C1 Ge1 Pb1 Sn1 [P3m1] by PET-OMAD-S (machine-learned potential) (remark: without LO-TO splitting) → top zone-centre optical mode 592 cm-1
Al1 Ga1 In2 O6 [R3], under biaxial strain of -2% in the (0001) plane by GGA-PBE (remark: without LO-TO splitting) → top zone-centre optical mode 657 cm-1
GeSSe, sheet by PET-MAD-S 1.6 (machine-learned potential) (remark: without LO-TO splitting) → top zone-centre optical mode 376 cm-1
N1 Ti1, +0.5% uniaxial deformation along [001] by MEAM (force field) (remark: without LO-TO splitting) → top zone-centre optical mode 464 cm-1
Se1 Te1 W1, 2D sheet by SevenNet-l3i5 (machine-learned potential) (remark: without LO-TO splitting) → top zone-centre optical mode 269 cm-1
Fe1 Mn1 [P4/mmm], under biaxial strain of -3% in the (100) plane by DFT-LDA (remark: doubtful; without LO-TO splitting) → top zone-centre optical mode 222 cm-1
Mg1 O2 Zn1 [R-3m], +2.4% biaxial strain in (0001), no Poisson relaxation by PBE+D3 (remark: doubtful; without LO-TO splitting) → top zone-centre optical mode 502 cm-1
S1 Se6 Zn7 [Imm2] by Stillinger-Weber (force field) (remark: without LO-TO splitting) → top zone-centre optical mode 435 cm-1
tetragonal SiS2 [I-42d], -1.5% biaxial strain in the (001) plane by DFT-LDA (remark: without LO-TO splitting) → top zone-centre optical mode 544 cm-1; vs experiment: unstrained SiS2 (bulk chain structure of edge-sharing tetrahedra, Ibam): highest zone-centre phonon 630 cm⁻¹ (Raman)
alpha-SnO [P4/nmm], under biaxial strain of +3% in the (001) plane by DFT-LDA (remark: without LO-TO splitting) → top zone-centre optical mode 419 cm-1
ZrMoN2 [R-3m] by MACE-MPA-0 (machine-learned potential) (remark: without LO-TO splitting) → top zone-centre optical mode 430 cm-1
gamma-Ge3N4 [Fd-3m], under biaxial strain of -0.75% in the (001) plane by GGA-PBEsol (remark: without LO-TO splitting) → top zone-centre optical mode 837 cm-1; vs experiment: unstrained Ge3N4 (Fd-3m): highest zone-centre phonon 854 cm⁻¹ (polycrystal, Raman)
N4 Nb3 Ta1 [C2/m] by MACE-MPA-0 (machine-learned potential) (remark: without LO-TO splitting) → top zone-centre optical mode 568 cm-1
Hg2 Mn1 Pb2 [Fmmm] by MACE-MPA-0 (machine-learned potential) (remark: without LO-TO splitting) → top zone-centre optical mode 173 cm-1
Hf1 Nb2 O9 Pb3 [Cmmm] by MACE-MPA-0 (machine-learned potential) (remark: without LO-TO splitting) → top zone-centre optical mode 635 cm-1
Nb1 S4 W1 [P-6m2], under biaxial strain of +1% in the (0001) plane by GFN1-xTB (tight binding) (remark: without LO-TO splitting) → top zone-centre optical mode 428 cm-1
beta-Sn [I4_1/amd], -0.8% uniaxial deformation along [110] by GGA-PBE (remark: without LO-TO splitting) → top zone-centre optical mode 123 cm-1; vs experiment: unstrained Sn (β-Sn, I41/amd): highest zone-centre phonon 132.5 cm⁻¹ (Γ5 mode, neutron scattering)
C1 Hf1 N2 Zr2 [P-3m1] by MACE-MPA-0 (machine-learned potential) (remark: without LO-TO splitting) → top zone-centre optical mode 519 cm-1
L10 CuNi [P4/mmm], +3% uniaxial deformation along [100], cell otherwise fixed by GGA-PBEsol (remark: without LO-TO splitting) → top zone-centre optical mode 272 cm-1
Ge1 Si1 Ta2 [Pmmm] by r²SCAN (remark: without LO-TO splitting) → top zone-centre optical mode 360 cm-1
rock-salt VC [Fm-3m], +1% biaxial strain in the (001) plane by GFN1-xTB (tight binding) (remark: without LO-TO splitting) → top zone-centre optical mode 448 cm-1
NaCl-type YS by DFT-LDA (remark: without LO-TO splitting) → top zone-centre optical mode 310 cm-1
chalcopyrite CuGaSe2 [I-42d], +1% uniaxial strain along [110], other dimensions held by GGA-PBEsol (remark: without LO-TO splitting) → top zone-centre optical mode 240 cm-1; vs experiment: unstrained CuGaSe2 (chalcopyrite, I-42d): highest zone-centre phonon 273 cm⁻¹ (single crystal, E mode, Raman)
Ba1 O3 Ti1 [Amm2] by GGA-PBEsol (remark: without LO-TO splitting) → top zone-centre optical mode 520 cm-1; vs experiment: highest zone-centre phonon 532 cm⁻¹ (Raman scattering)
CsCl-type CsAu [Pm-3m], -1.2% uniaxial deformation along [001] by PBE+D4 (remark: without LO-TO splitting) → top zone-centre optical mode 58 cm-1
NiPdSi [F-43m] by PW91 (remark: without LO-TO splitting) → top zone-centre optical mode 339 cm-1
Mo3 Nb1 [Cmmm] by GGA-PBE (remark: without LO-TO splitting) → top zone-centre optical mode 253 cm-1
In3 P2 Sb1 [I-4m2], under biaxial strain of -1.5% in the (110) plane by r²SCAN (remark: without LO-TO splitting) → top zone-centre optical mode 306 cm-1; vs experiment: In3 P2 Sb1 (alloy, F-43m): highest zone-centre phonon 295 cm⁻¹ (film, room-temperature Raman scattering)
InGaPAs [R3m], +1% biaxial strain in the (0001) plane by GGA-PBE (remark: without LO-TO splitting) → top zone-centre optical mode 321 cm-1
Al3 Ga1 S6 [R3] by GGA-PBE (remark: without LO-TO splitting) → top zone-centre optical mode 385 cm-1
Hg2 Se1 Te1 [R3m] by Stillinger-Weber (force field) (remark: without LO-TO splitting) → top zone-centre optical mode 206 cm-1
Nb1 O8 Ti1 V2 [C2/m] by MACE-MPA-0 (machine-learned potential) (remark: without LO-TO splitting) → top zone-centre optical mode 671 cm-1